At the N12-SX level, substitutional bismuth on the copper site (Bi$_{Cu}$) in chalcopyrite-type CuPN$_2$ (1 in 8) shows a computed widest gap near the Fermi level of 1.787 eV, a computed gap between filled and empty levels of 0.488 eV, a net spin moment of the cell of 0.006 μB and a largest spin moment on one atom of 0.002 μB.

At the B3LYP level, CsKSe$_5$ [#8] shows a computed widest gap near the Fermi level of 1.907 eV and a computed gap between filled and empty levels of 1.907 eV.

According to DFT-r2SCAN, Pb substituting for Ge in Ge2N2O [Cmc21] (1 in 12) has a computed widest gap near the Fermi level of 2.479 eV and a computed gap between filled and empty levels of 2.479 eV.

According to HISS, ZnS [#156] has a computed widest gap near the Fermi level of 3.957 eV and a computed gap between filled and empty levels of 3.957 eV. As measured, ZnS (zincblende, F-43m) has a band gap of 3.85 eV (19 K, measured value quoted from literature).